Computed values

compound; space group; case; functional; remark; result; measured
rock-salt zirconium nitride; -; -; revTPSS; -; average volume per atom 12.0 Å3/atom; volume 11.99 Å³/atom (diffraction)
CsTlClI; No. 99; -; r2SCAN; doubtful; harmonic average of the effective mass of holes over crystal directions 0.495 m₀; -
WMoS4; P-6m2; neutral Li interstitial, 24-atom cell, from the pure elements; optB86b-vdW; doubtful: it includes the strain energy of another functional's geometry; formation energy -0.34 eV; -
AlB₃N₂P₂; No. 8; V_B⁰ center (site 1 of 3), 32-atom cell, μi = μi(pure element); PBE+D3(BJ); -; formation energy 2.67 eV; -
CoTe2; P-3m1; -; rev-vdW-DF2; -; "cell length a 3.761 angstrom; lattice constant c 5.483 angstrom; theoretical density 7.768 g/cm3; average nearest-neighbor distance 2.546 angstrom; mean interlayer spacing ⟨d⟩ 5.483 angstrom"; "a = 3.78, c = 5.4 Å (CdI2 type (C6)); CoTe2 (marcasite, Pnnm): density 8 g/cm³ (from X-ray cell)"
Al₂InGaTe₃Se; No. 71; -; r2SCAN; -; Al–neighbour distance averaged over the 6 closest atoms 2.937 angstrom; -
WMoS₂Se₂; No. 156; Hᵢ⁰ center, cell size N_atoms = 36; r²SCAN+D3(BJ); -; maximum host-atom displacement 0.053 angstrom; -
(112̄0) ordered Mg₀.₅Hg₀.₅S surface; No. 160; 6.2 Å thick film; HSE06@PBE; -; calculated smallest direct gap 2.717 eV; -
BiSbSe3; R3m; sheet, 2 layers; HSE06; doubtful; ionization potential 5.71 eV; -
3R-molybdenum ditelluride; No. 160; V_Te⁰ center (site 1 of 2), cell size N_atoms = 36; r²SCAN+rVV10; -; "mean radial shift ⟨Δr⟩ of the defect's first neighbours (negative if inward) -0.067 angstrom; maximum host-atom displacement 0.160 angstrom"; -
(110) rutile titanium dioxide surface; -; 13.0 Å thick film; PBE+U; doubtful: it includes the strain energy of another functional's geometry; E_surf 0.69 J/m²; TiO2 (rutile, P42/mnm): mean surface energy 2.2 J/m² (surface enthalpy)
(100) ordered In₀.₇₅Ga₀.₂₅Te surface; No. 121; 8.3 Å thick film; r2SCAN; -; ionization potential 5.34 eV; -